Computed values

Within MACE-MPA-0 (machine-learned potential), palladium monotelluride (R3m, no. 160) (remark: without LO-TO splitting) is found to have a highest-frequency Γ mode without LO–TO splitting of 149 cm⁻¹.
Ta2W2Ru (C2/m, no. 12) was studied in HSE06, where its lowest optical-branch frequency at the BZ center (negative for an imaginary mode) equals 121.5 cm⁻¹.
Within PBEsol, Fe2O5 (C2/m) (remark: not the ground state) is found to have a formation enthalpy of -0.92 eV/atom.
Cs2RbNi3H9 (R-3m, no. 166) was studied in MACE-MPA-0 (machine-learned potential), where its GH equals 18.16 GPa, its polycrystalline Young's modulus (Hill) equals 45.71 GPa, its elastic tensor component C11 equals 51.35 GPa, its elastic tensor component C12 equals 23.46 GPa, its elastic tensor component C13 equals 10.84 GPa and its elastic tensor component C33 equals 95.36 GPa.
Within optB88-vdW, ZrCr2Mn (F-43m, no. 216) is found to have a lowest optical-branch frequency at the BZ center (negative for an imaginary mode) of 227.6 cm⁻¹.
In the lab, unstrained CuO (C2/c) shows a volume of 10.13 Å³/atom (diffraction). CuO (P42/mmc) (+1.2% uniaxial strain along [001]) was studied in r2SCAN, where its average volume per atom equals 10.7 A^3/atom.
Within DD-RSH-CAM, YZnSbS (R-3m) is found to have a calculated lowest direct band-gap energy E_dir of 0.865 eV.
Rb4AuI2Cl (P2/m) was studied in r2SCAN, where its lowest optical-branch frequency at the BZ center (negative for an imaginary mode) equals 24.84 cm⁻¹, its one-third of the trace of the high-frequency dielectric tensor equals 2.779 and its directionally averaged long-wavelength refractive index equals 1.667.
YScIn2N4 (Pmm2) was studied in GW (G0W0 from HSE06), where its calculated energy band gap equals 2.53 eV.
Al3PAs2 (P3m1) (-1% uniaxial strain along [1-100]) was studied in DSH, where its calculated lowest direct band-gap energy E_dir equals 3.106 eV.
Pt2SSe2Te (P3m1) was studied in r²SCAN+rVV10, where its calculated density equals 8.755 g/cc, its average distance from each atom to its closest neighbor equals 2.518 Å, its cell length a equals 3.740 Å, its lattice parameter c equals 11.08 Å and its first-shell ⟨d⟩ at the Pt site equals 2.504 Å.
Experiment gives TeO3 (R-3c) a band gap of 3.25 eV (VF3-type rhombohedral (phase I, beta-TeO3), powder). Within HSE06, β-tellurium(VI) oxide is found to have a calculated energy band gap of 2.92 eV.
Within MACE-MPA-0 (machine-learned potential), MgLa2Zn (Fm-3m) is found to have a formation enthalpy of -0.19 eV/atom.
Within HSE06, WC-type tantalum(III) nitride ((10-10) biaxial strain, ε = -1.5%) (remark: doubtful) is found to have a calculated lowest direct band-gap energy E_dir of 0.528 eV.
Within HSE06, MgCdSi2P4 (I-4, no. 82) ((001) biaxial strain, ε = -1.2%) is found to have an ε⊥ (normal to the (001) plane) of 1.551 %.
Within AM05+U, AuCuIn2Se4 (I-4, no. 82) is found to have an average volume per atom of 25.7 A^3/atom.